Computed values

[r²SCAN] orthorhombic Tl2SnO3 in Pnma, orthorhombic: volume = 17.5 Å³/atom
[r²SCAN+U] monoclinic CeVO3 in P21/c, monoclinic: volume = 12.0 Å³/atom [measured: CeVO3 (Pm-3m): volume 11.86 Å³/atom (diffraction)]
[r²SCAN] orthorhombic Sc3TaO7 in Cmcm, orthorhombic: volume = 11.4 Å³/atom
[r²SCAN] tetragonal ordered Na0.25Li0.75NH2 in I-4, tetragonal: volume = 8.9 Å³/atom
[r²SCAN+U] monoclinic Zn2V3O8 in C2/m, monoclinic: volume = 10.6 Å³/atom
[r²SCAN] tetragonal Cs2UO4 in I4/mmm, tetragonal: volume = 20.7 Å³/atom
[r²SCAN+rVV10] rhombohedral ordered Cd0.5Zn0.5Te0.5Se0.5 in R3m, rhombohedral: volume = 28.2 Å³/atom
[r²SCAN+rVV10] orthorhombic BaGa2Se4 in Cccm, orthorhombic: volume = 28.6 Å³/atom
[r²SCAN] monoclinic Sr2PdSn2O8 in C2/m, monoclinic: volume = 14.5 Å³/atom
[r²SCAN] In2Sn2O7 in Fd-3m: volume = 12.2 Å³/atom
[r²SCAN] orthorhombic Pb(OH)I in Pnma, orthorhombic: volume = 22.1 Å³/atom [measured: volume 21.56 Å³/atom (diffraction)]
[r²SCAN] InMo4O6 in P4/mbm: volume = 12.2 Å³/atom
[r²SCAN+rVV10] monoclinic Ga3AsTe2Se in Cm, monoclinic: volume = 27.1 Å³/atom
[r²SCAN] triclinic Y3TaO7 in P-1, triclinic: volume = 13.3 Å³/atom [measured: Y3TaO7 (C2221): volume 13.17 Å³/atom (diffraction)]
[r²SCAN] orthorhombic Sr3MgSiN4 in Pnna, orthorhombic: volume = 15.8 Å³/atom
[r²SCAN+U] orthorhombic Mg2FeO4 in Cmmm, orthorhombic: volume = 10.2 Å³/atom
[r²SCAN] monoclinic SmMoO4F in P21/c, monoclinic: volume = 14.7 Å³/atom
[r²SCAN+rVV10] tetragonal NH4GaF4 in I4/mcm, tetragonal: volume = 8.6 Å³/atom
[r²SCAN] cubic Ca3AgO4 in Pm-3m, cubic: volume = 13.3 Å³/atom
[r²SCAN] tetragonal BaY2PtO5 in P4/mbm, tetragonal: volume = 14.0 Å³/atom
[r²SCAN] sodalite-type Cd4Al6O12S: volume = 15.0 Å³/atom
[r²SCAN] monoclinic NdSbO4 in P21/c, monoclinic: volume = 13.3 Å³/atom
[r²SCAN] hexagonal YNbN2 in P63/mmc, hexagonal: volume = 12.2 Å³/atom
[r²SCAN+rVV10] tetragonal Ga2HfF6 in P42/mnm, tetragonal: volume = 18.2 Å³/atom